First-principles data

trigonal Sn₄AgAuPd₂ (No. 164) by HSE12 → density of electronic states g(E) within roughly 0.2 eV on either side of the Fermi level 0.276 states/eV per atom
trigonal Sb₂Se₃ (No. 164) by PBEsol+D3(BJ) → average volume per atom 25.8 A^3/atom [expt.: Sb2Se3 (Pnma): volume 27.09 Å³/atom (diffraction)]
ScGaAlN3 (P3m1), +3.6% shear strain between [0001] and [11-20] by GW (G₀W₀@PBE) → theoretical smallest direct gap 3.177 eV
FeMoO3F2 (Cmcm) by PBE+U → average volume per atom 13.5 A^3/atom
rhombohedral AgCaTeI (No. 166) by HSE06+D3 → me* 0.27 mₑ
rhombohedral Ni₂Np (No. 166) by r2SCAN meta-GGA → average volume per atom 14.6 A^3/atom [expt.: Ni2Np (Fd-3m): volume 14.90 Å³/atom (diffraction)]
tetragonal Sn₅Pd₄Co (No. 123) by r2SCAN meta-GGA → density of electronic states g(E) within roughly 0.2 eV on either side of the Fermi level 0.519 states/eV per atom
pyrochlore Sc₂Si₂O₇ by MACE-MPA-0 (machine-learned potential) → average volume per atom 9.4 A^3/atom [expt.: Sc2Si2O7 (C2/m): volume 11.47 Å³/atom (diffraction)]
monoclinic AlBPSb (No. 6), biaxial ε∥ = -3%, (001) plane by PET-OMAD-S (machine-learned potential) → strain energy 17.16 meV/atom, average in-plane stress (σxx + σyy)/2 (tensile > 0) -4.848 GPa
tetragonal NiPt₆Co (No. 123) by r2SCAN meta-GGA → density of electronic states g(E) within roughly 0.2 eV on either side of the Fermi level 1.077 states/eV per atom, near-EF spin polarization -30.16 %, max. atomic spin moment ms 2.290 Bohr magnetons, local orbital moment on the most magnetic species 0.052 Bohr magnetons
tetragonal Sc₂SbO₂ (No. 139) by DFT (PBEsol) → average volume per atom 16.2 A^3/atom
ZrPt7 (Fm-3m), -3% uniaxial strain along [111] by r2SCAN meta-GGA → average volume per atom 15.7 A^3/atom
tetragonal Ir₉CrV₂ (No. 123) by DFT-LDA → net spin moment 0.10 μB/atom
tetragonal SbGaO₂Se (No. 99) by DFT (PBEsol) → hole effective mass (harmonic mean over directions) 0.650 mₑ, G_VRH 23.07 GPa, Hill-averaged Young's modulus 64.47 GPa, elastic constant C11 173.4 GPa, elastic constant C12 114.7 GPa
monoclinic Zn₃Mg₂Se₃Te₂ (No. 8) by rSCAN (remark: doubtful: it includes the strain energy of another functional's geometry) → formation energy per atom -0.93 eV atom⁻¹
LaCuO3 (R-3c), +0.5% biaxial strain in the (0001) plane by r2SCAN meta-GGA → a 5.521 angstrom, cell parameter along the c axis 13.12 angstrom, density ρ 7.208 g/cm³, mean nearest-neighbour (NN) spacing 2.058 angstrom, shortest center-to-vertex distance in the La coordination polyhedron 2.473 angstrom, d_max from La to its first coordination shell 2.720 angstrom [expt.: unstrained LaCuO3 (R-3c): a = 5.499, c = 13.217 Å (diffraction)]